DFT results

NiCu (space group Pm3̄m) by DFT (PBE) (remark: doubtful: it includes the strain energy of another functional's geometry) → formation energy 0.11 eV/atom
In₂GaAlP₄ (space group R3m), P = 3 GPa by DFT (PBEsol) (remark: doubtful) → mean electronic relative permittivity 10.15, long-wavelength refractive index (mean over directions) 3.186
Cs₂AgBiF₆ (space group Fm3̄m) by DFT (LDA) → hole mass (harmonic mean over directions) 0.725 m_e
Mg₃Cd₃Zn₂S₈ (space group C2/m), P = 1.5 GPa by vdW-DF-cx → volume 18.0 Å³/atom
GaB₃N₂P₂ (space group Imm2), (010) plane strained biaxially by +1.6% by PBE+D3(BJ) → volume 14.3 Å³/atom
VSnSe₄, isolated sheet, uniaxial Δa/a0 = +2%, with a the shortest lattice vector by DFT (PBEsol) → transverse strain in the plane -0.293 %
Fe₂Ni (space group P3̄m1), (101̄0) plane strained biaxially by -0.75% by DFT (PBEsol) → lattice constant c 2.399 Å, density 8.685 g/cm³, mean distance to the nearest neighbour 2.396 Å, shortest distance from Ni to its first shell of neighbours 2.399 Å, longest distance from Ni to its first shell of neighbours 2.443 Å, strain normal to the (10-10) plane 0.648 %
CdBr2, sheet, on the lattice of CdCl2 by DFT (PBEsol) → computed smallest direct gap 3.309 eV
YScAlN₃ (space group P3m1) by DFT (PBEsol) → volume 11.2 Å³/atom
Nb₂AsP (space group Imm2), (001) plane strained biaxially by +1.6% by DFT (PBEsol) (remark: doubtful) → density of states within about 0.2 eV of the Fermi level 0.171 states/eV per atom, mean Fermi velocity 3.217 10⁵ m/s
rock-salt barium monoxide, P = 1 GPa by DFT (PBEsol) → volume 20.7 Å³/atom
Mg2ZrSnO6 (space group P4/mmm) by MACE-MPA-0 (machine-learned potential) → shear modulus (Hill average) 64.23 GPa, Young's modulus (Hill average) 170.7 GPa, elastic constant C11 255.4 GPa, elastic constant C12 163.3 GPa, elastic constant C13 88.34 GPa, elastic constant C33 305.8 GPa
ZrNiGeSi (space group Pmn21) by DFT (PBEsol) → density 7.004 g/cm³, mean distance to the nearest neighbour 2.446 Å, lattice constant a 3.897 Å, lattice constant b 5.740 Å, lattice constant c 5.313 Å, mean distance from the Zr site to its 12 nearest neighbours 2.909 Å
WMo₃SSe₇, isolated sheet, strained -2% along both in-plane axes by WC → computed band gap 1.56 eV
TiMoN₂ (space group R3̄m) by DFT (PBEsol) → density of states within about 0.2 eV of the Fermi level 0.533 states/eV per atom, mean Fermi velocity 5.405 10⁵ m/s
Sn₂ZrGeS₄Se₄ (space group C2) by DFT (r2SCAN) (remark: doubtful) → hole mass (harmonic mean over directions) 1.464 m_e
ScIn₃O₆ (space group Cm) by DFT (PBEsol) → formation energy -2.09 eV/atom
GaSe, sheet, +1.6% biaxial strain in its plane by PET-MAD-S 1.6 (machine-learned potential) → energy relative to the unstrained cell 4.588 meV/atom, mean in-plane stress, positive in tension 1.438 N/m
Ge3Si5 (space group Amm2), +3% biaxial strain in the (001) plane by DFT (r2SCAN) (remark: without LO-TO splitting) → highest zone-center phonon 464 cm-1
alpha-tungsten silicide, (100) plane strained biaxially by -1% by MACE-MPA-0 (machine-learned potential) (remark: without LO-TO splitting) → highest zone-center phonon 421 cm-1 [measured: WSi2 (I4/mmm): highest zone-centre phonon = 450 cm⁻¹ (film, Raman scattering)]
CdFeSe₂ (space group Cm), strained +4.5% in shear between [001] and [010] by DFT (PBEsol) → mean distance to the nearest neighbour 2.447 Å, shortest distance from Se to its first shell of neighbours 2.394 Å, longest distance from Se to its first shell of neighbours 2.628 Å
WTiO₄ (space group P6̄m2) by DFT (LDA) (remark: doubtful) → density of states within about 0.2 eV of the Fermi level 0.162 states/eV per atom
NaCl-type cadmium(II) selenide, +3.6% uniaxial strain parallel to [111] by LDA (VWN) → mean Fermi velocity 4.473 10⁵ m/s
Li₄SrSe₂I₂ (space group P4/mmm) by HSE06@PBE → computed band gap 3.09 eV
FeCoNi₂ (space group Pmma), (001) plane strained biaxially by -0.8% by DFT (PBE) → density of states within about 0.2 eV of the Fermi level 0.688 states/eV per atom, spin polarisation near the Fermi level -50.58 %, largest spin moment on one atom 2.711 μB
Ga₄Sn₃Ge (space group I4̄2m) by PET-OMAD-S (machine-learned potential) → volume 21.5 Å³/atom
FeCoPdNi (space group Pmmm) by EAM (force field) → bulk modulus 155 GPa
Ge3Si3N8 (space group C2), -2.4% biaxial strain in the (010) plane by PET-OMat-S (machine-learned potential) → energy relative to the unstrained cell 11.88 meV/atom, mean in-plane stress, positive in tension -7.267 GPa
SrEu₂In₄Sn (space group Cmcm) by PBE+U → volume 31.2 Å³/atom
Cs₂RbTaO₈ (space group I4̄2m) by DFT (LDA) → lattice constant a 7.205 Å, lattice constant c 7.696 Å, density 5.488 g/cm³, mean distance to the nearest neighbour 1.848 Å, shortest distance from Cs to its first shell of neighbours 2.857 Å, longest distance from Cs to its first shell of neighbours 3.343 Å
alpha-Si3N4 (space group P31c), +0.8% biaxial strain in the (11-20) plane by PET-MAD-S 1.6+D3(BJ) (machine-learned potential) → energy relative to the unstrained cell 1.924 meV/atom, mean in-plane stress, positive in tension 3.692 GPa
magnesium chromite (MgCr₂O₄) (space group I4₁/amd), (001) plane strained biaxially by +3% by mBJ → electron effective mass 1.90 m_e